compound, space group, system, functional, remark, result, experiment
Cd2SiS4, "I-42m, No. 121", -, hybrid DFT (HSE06), -, calculated smallest direct gap 3.627 eV, -
Rb2ZrCl6, P-3m1, -, hybrid DFT (HSE06), -, calculated smallest direct gap 4.902 eV, -
Ba2LaBiO6, "R-3, No. 148", -, DD-PBE0, -, calculated smallest direct gap 4.322 eV, Ba2LaBiO6 (C2/m): band gap = 1.6 eV (optical absorption)
Sn4STe3, "R-3m, No. 166", -, r2SCAN0+SOC, "doubtful: the cells may be in different spin or electronic states, so their differences needn't come from the stated change", calculated smallest direct gap 0.211 eV, -
BaZrS3, "R-3c, No. 167", -, hybrid DFT (HSE06), -, calculated smallest direct gap 1.729 eV, "BaZrS3 (Pnma): band gap = 1.88 eV (powder, diffuse reflectance)"
CaMg2P2O8, "P-3, No. 147", fixed SrMg2P2O8 cell, DFT (r2SCAN), -, calculated smallest direct gap 5.380 eV, -
GaBr2I, "P6_3/mmc, No. 194", -, HISS, -, calculated smallest direct gap 2.748 eV; hole mass (harmonic mean over directions) 1.103 m_e, -
Al5P3As2, Imm2, -, TPSSh, -, calculated smallest direct gap 2.076 eV, -
In6AsP3Sb2, "P1, No. 1", -, mBJ, -, calculated smallest direct gap 0.576 eV, -
In2AlAs3, "Imm2, No. 44", fixed In2AlP3 cell, B3LYP, -, calculated smallest direct gap 2.040 eV, -
TaNbCo2Si2, "P-4m2, No. 115", "biaxial ε∥ = +1.5%, (001) plane", WC, -, calculated smallest direct gap 1.219 eV, -
CsScS2, "P-3m1, No. 164", -, hybrid DFT (HSE06), -, calculated smallest direct gap 2.948 eV, -
BeZnSe2, "Pna2_1, No. 33", 3 GPa, hybrid DFT (HSE06), -, calculated smallest direct gap 3.880 eV, -
zinc-blende BeS, F-43m, -, QSGW, -, calculated smallest direct gap 7.746 eV, -
LuAsO4, I41/amd, at 6 GPa, HSEsol, -, calculated smallest direct gap 6.109 eV, -
chalcopyrite AgAlS2, "I-42d, No. 122", "+2% strain along [001], no Poisson relaxation", MN15-L, -, calculated smallest direct gap 2.784 eV, "unstrained AgAlS2 (I-42d): band gap = 3.13 eV (single crystal, room-temperature gap)"
BaSi2, P4332, +0.5% uniaxial strain along [001], DFT (r2SCAN), -, calculated smallest direct gap 0.175 eV, "BaSi2 (Pnma): smallest direct gap = 1.39 eV (film, 500 nm, 295 K, direct absorption edge from photocurrent spectrum)"
ZnTe, "F-43m, No. 216", "+1.6% strain along [111], no Poisson relaxation", DFT (r2SCAN), -, calculated smallest direct gap 1.671 eV, unstrained ZnTe (F-43m): band gap = 2.26 eV (bulk)
ZrS2, R-3m, +1% biaxial strain in the (0001) plane, PBE0, -, calculated smallest direct gap 3.032 eV, -
SrInCuS3, Cmcm, on the lattice of SrYCuS3, DFT (r2SCAN), -, calculated smallest direct gap 0.689 eV, -
PbSi4O9, "C2, No. 5", -, DFT-PBEsol, -, calculated smallest direct gap 3.602 eV, -
Sr4GeTeI2, "P2/m, No. 10", +1.5% axial strain in the [100] direction, r2SCAN+D3(BJ), -, calculated smallest direct gap 0.378 eV, -
BaSiP2O8, "C2/m, No. 12", "-3% strain along [010], no Poisson relaxation", rSCAN, -, calculated smallest direct gap 6.277 eV, -
stannite-type Cu2ZnGeTe4, -, -, HSEsol, -, calculated smallest direct gap 0.580 eV, -
gamma-TeO2, -, "+4.5% shear, axes [010] and [001]", hybrid DFT (HSE06), -, calculated smallest direct gap 4.457 eV, "unstrained TeO2 (alpha-TeO2 (paratellurite), P41212): smallest direct gap = 3.79 eV (powder, diffuse reflectance spectroscopy)"
Al2PAs, "P3m1, No. 156", -, vdW-DF3-opt1, -, calculated smallest direct gap 1.920 eV, -
Li2Al2SSe3, "C2, No. 5", -, DFT (r2SCAN), -, calculated smallest direct gap 3.604 eV, -
Ba2AuO2Cl, "R-3m, No. 166", -, hybrid DFT (HSE06), -, calculated smallest direct gap 3.587 eV, -
SnZn3Se2Te2, Amm2, -, DFT (LDA), -, calculated smallest direct gap 1.117 eV, -
MgHgS2, "P3m1, No. 156", +2.25% axial strain in the [1-100] direction, AM05, -, calculated smallest direct gap 0.478 eV, -
SnSi5C6, P3m1, -2.4% biaxial strain in the (0001) plane, AM05, -, calculated smallest direct gap 2.230 eV, -
Mg2Zn3STe4, "R3m, No. 160", -, rev-vdW-DF2, -, calculated smallest direct gap 1.056 eV, -